At the r²SCAN level, orthorhombic TaH in Cccm shows a lattice parameter along the a axis of 3.502 Å, a b of 4.812 Å, a unit cell dimension c of 4.854 Å, a mass per unit volume of 14.78 g/cm^3 and an average distance from each atom to its closest neighbor of 1.920 Å. In experiments on TaH (phase not stated), the density is 15.1 g/cm³ (298 K). According to r²SCAN, cubic ZrAuCu4 in F-43m ((111) in-plane biaxial strain of -1.6%) has a lattice parameter along the a axis of 6.877 Å, a mass per unit volume of 11.08 g/cm^3, an average distance from each atom to its closest neighbor of 2.550 Å, a shortest Cu nearest-neighbour distance of 2.401 Å, a longest Cu–X distance (X = first-shell neighbor) of 2.463 Å and a strain along the (111) plane normal of 1.321 %. At the r²SCAN level, InGaAlAs3 in P3m1 shows a lattice parameter along the a axis of 4.110 Å, a unit cell dimension c of 10.11 Å, a mass per unit volume of 4.901 g/cm^3, an average distance from each atom to its closest neighbor of 2.482 Å, a shortest In nearest-neighbour distance of 2.579 Å and a longest In–X distance (X = first-shell neighbor) of 2.635 Å. At the r²SCAN level, orthorhombic perovskite BiInO3 in Pna21 shows a lattice parameter along the a axis of 5.965 Å, a b of 5.625 Å, a unit cell dimension c of 8.434 Å, a mass per unit volume of 8.727 g/cm^3 and an average distance from each atom to its closest neighbor of 2.157 Å. As measured, BiInO3 (Pna21) has a = 5.955, b = 5.602, c = 8.386 Å (diffraction, on the paper's own axes). According to r²SCAN, monoclinic Bi2Pd in C2/m has a lattice parameter along the a axis of 4.794 Å, a b of 4.804 Å, a unit cell dimension c of 6.953 Å, a mass per unit volume of 11.54 g/cm^3, an average distance from each atom to its closest neighbor of 2.961 Å and an average distance d_avg from Pd to the 8 nearest atoms of 2.970 Å. Experimentally, Bi2Pd (froodite, C2/m) has a density of 11.5 g/cm³ (synthetic, measured). According to r²SCAN, monoclinic In6Al2P5As3 in Cm has a lattice parameter along the a axis of 13.76 Å, a b of 4.144 Å, a unit cell dimension c of 14.40 Å, a mass per unit volume of 4.612 g/cm^3, an average distance from each atom to its closest neighbor of 2.508 Å and a conventional-cell β of 100.1 deg. According to r²SCAN, rhombohedral CaZrN2 in R-3m (P = 4.5 GPa) has a lattice parameter along the a axis of 3.288 Å, a unit cell dimension c of 16.67 Å, a mass per unit volume of 5.084 g/cm^3, an average distance from each atom to its closest neighbor of 2.301 Å, a shortest Ca nearest-neighbour distance of 2.470 Å and a longest Ca–X distance (X = first-shell neighbor) of 2.470 Å. At the r²SCAN level, CsCl-type CsI in Pm-3m (P = 1 GPa) shows a lattice parameter along the a axis of 4.509 Å, a mass per unit volume of 4.705 g/cm^3, an average distance from each atom to its closest neighbor of 3.905 Å, a shortest Cs nearest-neighbour distance of 3.905 Å, a longest Cs–X distance (X = first-shell neighbor) of 3.905 Å and a (V − V0)/V0 of -6.630 %. Experiment gives CsI (CsCl type, Pm-3m) at ambient pressure a = 4.567 Å (powder, 300 K, X-ray diffraction). Experiment gives CsI (Pm-3m) at ambient pressure a density of 4.51 g/cm³ (298 K, unactivated). At the r²SCAN level, Ga4In2PSb5 in P3m1 (+2.4% biaxial strain in the (11-20) plane) shows a lattice parameter along the a axis of 4.426 Å, a unit cell dimension c of 21.96 Å, a mass per unit volume of 5.217 g/cm^3, an average distance from each atom to its closest neighbor of 2.651 Å, a shortest Sb nearest-neighbour distance of 2.678 Å and a longest Sb–X distance (X = first-shell neighbor) of 2.866 Å. At the r²SCAN level, monoclinic Mg3ZnO4 in C2/m ((010) in-plane biaxial strain of -0.8%) shows a lattice parameter along the a axis of 9.804 Å, a b of 2.996 Å, a unit cell dimension c of 5.121 Å, a mass per unit volume of 4.536 g/cm^3, an average distance from each atom to its closest neighbor of 2.084 Å and a shortest O nearest-neighbour distance of 2.077 Å. According to GGA-PBEsol, Co2FePd5 in I4/mmm has a lattice parameter along the a axis of 3.776 Å, a unit cell dimension c of 14.99 Å, a mass per unit volume of 10.96 g/cm^3 and an average distance from each atom to its closest neighbor of 2.608 Å. At the r²SCAN level, orthorhombic-I ZrO2 in Pbca shows a lattice parameter along the a axis of 5.099 Å, a b of 10.09 Å, a unit cell dimension c of 5.270 Å, a mass per unit volume of 6.036 g/cm^3 and an average distance from each atom to its closest neighbor of 2.086 Å. When it is measured, a = 10.086, b = 5.261, c = 5.091 Å (powder, time-of-flight neutron diffraction, on the paper's own axes). When ZrO2 (α, monoclinic, P21/c) is measured, the density is 5.68 g/cm³ (293 K). According to r²SCAN, orthorhombic Co3Al2Ge2 in Immm ((100) in-plane biaxial strain of +1%) has a lattice parameter along the a axis of 3.836 Å, a b of 4.033 Å, a unit cell dimension c of 11.62 Å, a mass per unit volume of 6.946 g/cm^3, an average distance from each atom to its closest neighbor of 2.380 Å and a shortest Al nearest-neighbour distance of 2.430 Å. According to HSE06+D3, PbCl4 in I-42m has a lattice parameter along the a axis of 5.598 Å, a unit cell dimension c of 11.09 Å, a mass per unit volume of 3.333 g/cm^3, an average distance from each atom to its closest neighbor of 2.378 Å, a shortest Cl nearest-neighbour distance of 2.378 Å and a longest Cl–X distance (X = first-shell neighbor) of 2.378 Å. At the r2SCAN+D3(BJ) level, trigonal TaWS3Se in P3m1 shows a lattice parameter along the a axis of 3.274 Å, a unit cell dimension c of 12.50 Å, a mass per unit volume of 7.731 g/cm^3 and an average distance from each atom to its closest neighbor of 2.455 Å. According to r²SCAN, trigonal TiSi2C3 in P3m1 has a lattice parameter along the a axis of 3.147 Å, a unit cell dimension c of 7.868 Å, a mass per unit volume of 3.448 g/cm^3, an average distance from each atom to its closest neighbor of 1.912 Å, a shortest Ti nearest-neighbour distance of 1.987 Å and a longest Ti–X distance (X = first-shell neighbor) of 2.082 Å. At the GGA-PBEsol level, Pd6GeSi2 in P-62m shows a lattice parameter along the a axis of 6.535 Å, a unit cell dimension c of 3.454 Å, a mass per unit volume of 9.974 g/cm^3 and an average distance from each atom to its closest neighbor of 2.465 Å. According to r²SCAN, orthorhombic In4AlAs3Sb2 in Imm2 has a lattice parameter along the a axis of 4.382 Å, a b of 4.401 Å, a unit cell dimension c of 30.96 Å, a mass per unit volume of 5.309 g/cm^3 and an average distance from each atom to its closest neighbor of 2.661 Å. At the HSE06 level, rhombohedral Pb4CdSTe4 in R-3m (+1% uniaxial deformation along [1-100]) shows a lattice parameter along the a axis of 4.498 Å, a unit cell dimension c of 54.44 Å, a mass per unit volume of 7.802 g/cm^3, an average distance from each atom to its closest neighbor of 3.104 Å, a shortest S nearest-neighbour distance of 3.019 Å and a longest S–X distance (X = first-shell neighbor) of 3.063 Å. At the r²SCAN level, tetragonal LaRh2B2N in I4/mmm shows a lattice parameter along the a axis of 3.901 Å, a unit cell dimension c of 9.923 Å, a mass per unit volume of 8.364 g/cm^3 and an average distance from each atom to its closest neighbor of 1.922 Å. At the HSE06 level, MgCd2Zn2O5 in R3m (+1% biaxial strain in the (10-10) plane) shows a lattice parameter along the a axis of 3.327 Å, a unit cell dimension c of 42.33 Å, a mass per unit volume of 5.587 g/cm^3, an average distance from each atom to its closest neighbor of 2.013 Å, a shortest Cd nearest-neighbour distance of 2.156 Å and a longest Cd–X distance (X = first-shell neighbor) of 2.203 Å. According to HSE06, trigonal LiYS2 in P-3m1 has a lattice parameter along the a axis of 3.840 Å, a unit cell dimension c of 6.450 Å, a mass per unit volume of 3.226 g/cm^3 and an average distance from each atom to its closest neighbor of 2.735 Å. According to GGA-PBEsol, orthorhombic SrScGa2 in Amm2 (remark: doubtful) has a lattice parameter along the a axis of 4.207 Å, a b of 3.769 Å and a unit cell dimension c of 12.15 Å. At the r2SCAN+D3(BJ) level, rhombohedral Al2NP in R3m ((0001) in-plane biaxial strain of -3.6%) shows a lattice parameter along the a axis of 3.319 Å, a unit cell dimension c of 17.60 Å, a mass per unit volume of 2.936 g/cm^3, an average distance from each atom to its closest neighbor of 1.996 Å, a shortest P nearest-neighbour distance of 2.215 Å and a longest P–X distance (X = first-shell neighbor) of 2.323 Å.